Calculated properties

NaCl-type silver iodide
functional: r2SCAN+D3(BJ)
remark: without LO-TO splitting
ω<sub>max</sub>(Γ): 66 cm^-1
lab value: AgI (P63mc): highest zone-centre phonon = 112 cm⁻¹ (nanostructure, Raman scattering)

TaB (tantalum monoboride) [Fm-3m, cubic], cell parameters taken from TaC
functional: optB88-vdW
remark: without LO-TO splitting
ω<sub>max</sub>(Γ): 648 cm^-1

TaGaCa<sub>2</sub>O<sub>6</sub> [I4/m, tetragonal]
functional: SevenNet-l3i5+D3(BJ) (machine-learned potential)
remark: without LO-TO splitting
ω<sub>max</sub>(Γ): 836 cm^-1

SnSSe, sheet, +4.8% biaxial strain in its plane
functional: DFT-PBEsol
remark: without LO-TO splitting
ω<sub>max</sub>(Γ): 294 cm^-1

ZnHgCdTe<sub>3</sub> [P3m1, trigonal]
functional: PET-OMat-S+D3(BJ) (machine-learned potential)
remark: without LO-TO splitting
ω<sub>max</sub>(Γ): 184 cm^-1

zinc-blende GaP [F-43m], -1% uniaxial strain along [110]
functional: PBE+D3
remark: without LO-TO splitting
ω<sub>max</sub>(Γ): 354 cm^-1
lab value: unstrained GaP (F-43m): highest zone-centre phonon = 364.2 cm⁻¹ (far-infrared ellipsometry)

TaAlPb<sub>2</sub>O<sub>6</sub> [P4/mmm, tetragonal]
functional: MACE-MPA-0 (machine-learned potential)
remark: without LO-TO splitting
ω<sub>max</sub>(Γ): 676 cm^-1

fluorite-type CuAl<sub>2</sub>
functional: DFT-PBE
remark: without LO-TO splitting
ω<sub>max</sub>(Γ): 272 cm^-1

ordered Ge<sub>0.75</sub>Si<sub>0.25</sub> [C2/m, monoclinic], under biaxial strain of +1.6% in the (100) plane
functional: Tersoff (force field)
remark: without LO-TO splitting
ω<sub>max</sub>(Γ): 464 cm^-1

YInCs<sub>2</sub>Br<sub>6</sub> [Fm-3m, cubic], cell parameters taken from Cs<sub>2</sub>NaYBr<sub>6</sub>
functional: PBE+SOC
remark: without LO-TO splitting
ω<sub>max</sub>(Γ): 200 cm^-1

hexagonal tantalum diboride
functional: DFT (LDA)
remark: without LO-TO splitting
ω<sub>max</sub>(Γ): 836 cm^-1

BAs [P63/mmc]
functional: GFN1-xTB (tight binding)
remark: without LO-TO splitting
ω<sub>max</sub>(Γ): 864 cm^-1
lab value: BAs (zinc blende, F-43m): highest zone-centre phonon = 698 cm⁻¹ (single crystal, 294 K, Raman spectroscopy)